Simulation summary

Compound & Space group & Case & Theory & Remark & Volume per atom [Å³/atom] & measured \\
\hline
Sn$_2$Al$_4$Ca$_3$ & P$\bar{6}$2m & - & r²SCAN+rVV10 & - & 23.7 & - \\
ordered Ge$_{0.3}$Si$_{0.7}$ & R3m & - & HSE & - & 20.9 & - \\
Al$_3$Cu$_2$CoCa$_3$Sr$_3$ & Cm & - & HSE12 & - & 31.4 & - \\
ordered PtCd$_{0.5}$Zn$_{0.5}$ & Pmmm & - & HSEsol+SOC & - & 15.2 & PtCd0.5Zn0.5 (P4/mmm): volume 15.22 Å³/atom (diffraction) \\
MgCd3STe3 & R3m & - & r²SCAN & - & 32.2 & - \\
ordered Ba$_{0.5}$Sr$_{0.5}$Mg & P4/mmm & - & r²SCAN & - & 39.3 & - \\
RhIr2Al3 & P4/mmm & - & PET-OMat-S (machine-learned potential) & - & 13.6 & - \\
PbVO$_2$ & R$\bar{3}$m & -1% [11$\bar{2}$0] uniaxial strain & BEEF-vdW & - & 15.1 & - \\
Mg2IrCu3 & R-3m & - & r²SCAN+rVV10 & - & 14.3 & - \\
CaC$_4$Se$_4$ & I4$_1$/amd & - & BEEF-vdW & - & 28.5 & - \\
BiFeTiNaO$_6$ & R3 & - & GGA-PBEsol & doubtful & 10.8 & - \\
TiMoReS6 & Cm & at 3 GPa & HSE06+D3(BJ) & - & 16.0 & - \\
Sc$_4$As$_3$Se & Pm$\bar{3}$m & - & BEEF-vdW & - & 20.7 & - \\
KRbAuBr3Cl & Pm & - & SevenNet-l3i5 (machine-learned potential) & - & 37.9 & - \\
SnInNb$_6$ & Pm$\bar{3}$ & -2% [001] uniaxial strain & PET-MAD-S 1.6 (machine-learned potential) & - & 18.7 & - \\
antifluorite Mg$_2$Ge & - & - & DFT-LDA & - & 20.7 & - \\
Zn$_4$Si & I4/m & - & BLYP & - & 16.8 & - \\
Zr$_2$BC & Amm2 & - & rVV10 & - & 13.0 & - \\
TaNb3P4O4 & Cm & - & HSE & - & 18.9 & - \\
TlLi$_2$I$_3$ & P$\bar{4}$m2 & at a pressure of 4 GPa & r²SCAN & - & 29.5 & - \\
defect chalcopyrite CdAl2Se4 & I-4 & - & HSE & - & 26.2 & volume 25.20 Å³/atom (diffraction) \\
V$_2$SnO$_6$ & C2/c & - & HSE & - & 11.4 & - \\
Al$_3$PAs$_2$ & Imm2 & +3% (001) biaxial strain & GGA-PBEsol & - & 22.7 & - \\
LiNbO3-type PbZnO$_3$ & - & - & AM05 & - & 12.3 & - \\
CsCl-type SrTe & - & - & AFQMC & - & 33.1 & - \\
ZnAu & I4$_1$/amd & - & DFT-LDA & - & 15.0 & ZnAu (Pm-3m): volume 15.58 Å³/atom (diffraction) \\
PbMgSe$_2$ & P$\bar{3}$m1 & - & SCAN & - & 25.0 & - \\
LuCsS$_2$ & P6$_3$/mmc & - & AM05 & - & 27.2 & - \\
CaAg2S2 & I4/mmm & - & WC & - & 19.6 & - \\
SiGe & R-3m & +1% biaxial strain in the (11-20) plane & GFN1-xTB (tight binding) & - & 23.3 & - \\
β-SrBr2 & Fm-3m & - & revPBE0 & - & 35.1 & SrBr2 (P4/n): volume 32.22 Å³/atom (diffraction) \\
Rb2Ca2SbBi & P4mm & -1.5% uniaxial strain along [100] & r²SCAN+D4 & - & 41.3 & - \\